{"compound": "Cu2 Ge1 Mg1 Te4", "space_group": "I-42m", "method": "r2SCAN meta-GGA", "bulk modulus K [GPa]": 50}
{"compound": "tetragonal perovskite strontium stannate", "method": "r2SCAN meta-GGA", "calculated energy gap [eV]": 2.55, "measured": "SrSnO3 (Pnma): band gap 4.1 eV"}
{"compound": "Heusler Ni2ZrIn", "space_group": "Fm-3m", "method": "DFT (PBEsol)", "total magnetic moment per atom [μ_B/atom]": 0.00}
{"compound": "Cd1 Cu2 Ge1 Se3 Te1", "space_group": "Cm", "method": "HSE06 hybrid DFT", "calculated energy gap [eV]": 0.79}